We ran GGA-PBEsol on rock-salt GaN (Fm-3m) (remark: without LO-TO splitting) and found that its ω_max(Γ) is 242 1/cm. Experimentally, GaN (F-43m) has a highest zone-centre phonon of 552 cm⁻¹.

We ran PET-OMat-S (machine-learned potential) on RbNaAg2Se2Te4 (C2) and found that its heat of formation is -0.33 eV atom⁻¹.